Simulation summary

S3 Sr2 Zn1 (Pnma) | DFT-PBE | hole mass (harmonic mean over directions) 0.633 m_e
ZrSnSSe3 (P3m1), +2.4% biaxial strain in the (0001) plane, other dimensions held | rev-vdW-DF2 | hole mass (harmonic mean over directions) 0.644 m_e | energy relative to the unstrained cell 11.60 meV/atom | mean in-plane stress, positive in tension 2.974 GPa
Ge1 N4 Si2 (R3m) | TPSS | hole mass (harmonic mean over directions) 0.864 m_e
half-Heusler lithium zinc phosphide, +2% biaxial strain in the (001) plane, other dimensions held | mBJ | hole mass (harmonic mean over directions) 0.306 m_e
hexagonal tungsten disulfide, +3% biaxial strain in the (0001) plane | GFN1-xTB (tight binding) | hole mass (harmonic mean over directions) 0.566 m_e | energy relative to the unstrained cell 21.59 meV/atom | mean in-plane stress, positive in tension 6.448 GPa; vs lab value: WS2 (single layer, P63/mmc): hole mass 0.4 m_e (monolayer, film, 110 K, ARPES)
Al2 Ge1 O7 Si1 (Cm) | DFT (r2SCAN) (remark: doubtful) | hole mass (harmonic mean over directions) 1.963 m_e
Ba1 O6 Sr1 Zr2 (Pmm2), +1.5% biaxial strain in the (001) plane, other dimensions held | DFT-PBE (remark: doubtful) | hole mass (harmonic mean over directions) 1.511 m_e
Ge2 Hf1 O8 Si1 (P3) | DFT-PBE | hole mass (harmonic mean over directions) 2.762 m_e